CuAlTi2O6 (space group R3, #146), +2.4% biaxial (0001) strain at constant perpendicular cell length by DFT (PBEsol) → softest optical mode frequency at q = 0 (negative if unstable) 60.08 cm^-1
face-centered cubic nickel by LAK → N(E_F) 1.126 states/eV per atom, average Fermi velocity 3.791 10⁵ m/s, spin polarization near the Fermi level -77.34 %, maximum spin magnetic moment on a single atom 0.847 Bohr magnetons; vs experiment: ordered moment 0.6 μB (for Ni, reduced to saturation at 0 K)
tausonite (STO), -4.5% biaxial (111) strain at constant perpendicular cell length by rigid-ion Morse (force field) → elastic strain energy 73.46 meV atom⁻¹, mean in-plane stress σ_∥ (positive = tensile) -24.23 GPa
Hf2SnO6 (space group P-3m1, #164) by PET-MAD-S 1.6+D3(BJ) (machine-learned potential) → atomic volume 10.7 Å³/atom
CsKMnF6 (space group F-43m, #216), fixed CsRbMnF6 cell by DFT (PBEsol) → mean nearest-neighbor separation 2.102 Å, average distance from the K site to its 12 nearest neighbors 3.093 Å
Al2ScInN4 (space group P2/m) by DFT (PBEsol) → computed VBM–CBM gap 1.84 eV
ordered Ta1.5Nb1.5Pb (space group R32, #155) by MACE-MPA-0 (machine-learned potential) → second-order elastic constant C44 64.16 GPa
vanadium monoselenide (space group Cmcm, #63) by PET-OMat-S (machine-learned potential) (remark: doubtful: it relaxed to a cell whose proportions differ from the given one's by over 8%) → formation energy per atom -0.55 eV/atom